First-principles data

ZrNb2N3 [Immm], (001) plane strained biaxially by +1% by PBEsol => V/N 11.0 Å3/atom
Rb2PbO3 [Cmcm], -0.8% uniaxial strain along [100] by PBEsol => V/N 20.1 Å3/atom; vs measured: unstrained Rb2PbO3 (Cmc21): volume = 20.34 Å³/atom (diffraction)
Li2AgTaO4 [P-6m2] by PET-MAD-S 1.6 (machine-learned potential) => V/N 13.0 Å3/atom
LaLuO3 [R-3c], at 12 GPa by PBEsol => V/N 13.5 Å3/atom
LiAsF6 [R-3] by LDA => V/N 10.4 Å3/atom
PbSiP2 [P3m1], (0001) plane strained biaxially by +1.6% by SevenNet-l3i5+D3(BJ) (machine-learned potential) => V/N 25.2 Å3/atom
Li2RhInO4 [P-3m1] by PBEsol => V/N 12.5 Å3/atom
Pb2NiWO6 [Fm-3m] by PBE+U => V/N 13.1 Å3/atom
Mg3Hg3Zn2Se8 [Cmm2] by PET-OMat-S (machine-learned potential) => V/N 27.4 Å3/atom
RuNiAl2 [Fm-3m] by MS2 => V/N 12.5 Å3/atom
SnGeO4 [Cmmm] by SevenNet-l3i5 (machine-learned potential) => V/N 11.2 Å3/atom
Sn6O [P-31m], external pressure of 2 GPa by GFN1-xTB (tight binding) => V/N 17.9 Å3/atom